First-principles data

Within DFT-PBEsol, orthorhombic PtNi (space group Pmmn, no. 59) (-1% uniaxial strain along [001]) (remark: doubtful) is found to have a mean Fermi velocity of 2.552 10⁵ m/s.
Within DFT-r2SCAN, cubic VRh₃ (space group Pm3̄m, no. 221) (+1.6% biaxial strain in the (001) plane) is found to have a mean Fermi velocity of 4.954 10⁵ m/s, an energy relative to the unstrained cell of 9.290 meV/atom and a mean in-plane stress, positive in tension of 6.844 GPa.
Within AM05, cubic RuPtRhAl (space group F4̄3m, no. 216) is found to have a mean Fermi velocity of 2.077 10⁵ m/s.
Within rSCAN, rhombohedral HfWCSi (space group R3m, no. 160) is found to have a mean Fermi velocity of 3.683 10⁵ m/s.
alpha-tantalum hemicarbide (+2.25% shear strain between [1-100] and [0001]) was studied in MS2, where its mean Fermi velocity equals 4.299 10⁵ m/s.
orthorhombic ScCoC₂ (space group Amm2, no. 38) was studied in DFT-PBEsol (remark: doubtful), where its mean Fermi velocity equals 2.417 10⁵ m/s.
Within MVS, tetragonal Au₂AgSb (space group P4/mmm, no. 123) (remark: doubtful) is found to have a mean Fermi velocity of 8.322 10⁵ m/s.
In2AgSb (space group Amm2) (on the lattice of In2AuSb) was studied in HSE12s, where its mean Fermi velocity equals 9.863 10⁵ m/s.
TiRh (space group P4/mmm) (-3% uniaxial strain along [001]) was studied in HSE12s, where its mean Fermi velocity equals 5.750 10⁵ m/s.
Within DFT-PBEsol, NiAs-type scandium monotelluride (space group P6₃/mmc, no. 194) (remark: doubtful) is found to have a mean Fermi velocity of 3.114 10⁵ m/s.
cubic LiPt₃ (space group Pm3̄m, no. 221) was studied in GW (G0W0 from PBEsol) (remark: doubtful), where its mean Fermi velocity equals 5.766 10⁵ m/s.
Within DFT-r2SCAN, tetragonal Au₂CuIn (space group P4/mmm, no. 123) (on the lattice of Ni2CuIn) (remark: doubtful) is found to have a mean Fermi velocity of 13.30 10⁵ m/s.
Within DFT-PBEsol, cubic RuIr₃ (space group Pm3̄m, no. 221) (remark: doubtful) is found to have a mean Fermi velocity of 6.664 10⁵ m/s.
Within OFR2, TiMo (space group Fd-3m) (remark: doubtful) is found to have a mean Fermi velocity of 3.807 10⁵ m/s.
Within DFT-PBEsol, L12 Fe₃Pt (spins 120° order) is found to have a mean Fermi velocity of 1.185 10⁵ m/s and a largest spin moment on one atom of 2.089 μB. When Fe3Pt (Pm-3m) is measured, the ordered moment is 2.7 μB (for Fe).
Within LDA (VWN), orthorhombic BaPbAsCl (space group Pmm2, no. 25) (remark: doubtful) is found to have a mean Fermi velocity of 3.779 10⁵ m/s.